How well do first-principles methods describe SrPtGe3 (I4mm)?

Band gap
- experiment: 0 eV (BaNiSn3 type, a metal, no gap)
- calculated, DFT (r2SCAN): 0.00 eV
- calculated, rSCAN: 0.00 eV
- calculated, r²SCAN-L: 0.00 eV
- calculated, DFT (LDA): 0.00 eV
- calculated, DFT-PBE: 0.00 eV
- calculated, DFT-PBEsol: 0.00 eV
- calculated, hybrid DFT (HSE06): 0.00 eV
- calculated, r²SCAN+SOC: 0.00 eV
- calculated, LAK: 0.00 eV
- calculated, optB88-vdW: 0.00 eV
- calculated, BEEF-vdW: 0.00 eV
- calculated, vdW-DF-cx: 0.00 eV
- calculated, vdW-DF3-opt2: 0.00 eV
- calculated, r²SCAN+rVV10: 0.00 eV

Lattice constant c
- experiment: 10.136 Å (BaNiSn3 type, powder, X-ray Rietveld refinement)
- calculated, DFT-PBEsol: 10.08 Å
- calculated, DFT (r2SCAN): 10.11 Å

Debye temperature
- experiment: 271 K (polycrystal, calorimetric, low-temperature heat capacity)
- calculated, DFT (r2SCAN): 266 K

Superconducting temperature
- experiment: 1 K (BaNiSn3 type, polycrystal, resistivity)
- calculated, PBEsol + spin-orbit coupling, by McMillan's formula: 0.22 K
- calculated, r²SCAN, by Allen and Dynes formula: 0.57 K
- calculated, PBEsol + spin-orbit coupling: 0.19 K
- calculated, r²SCAN, by McMillan's formula: 0.56 K
- calculated, DFT (r2SCAN): 0.48 K
- calculated, PBEsol + spin-orbit coupling, by Allen and Dynes formula: 0.22 K

Lattice constant a
- experiment: 4.486 Å (BaNiSn3 type, powder, X-ray Rietveld refinement)
- calculated, DFT (r2SCAN): 4.514 Å
- calculated, DFT-PBEsol: 4.485 Å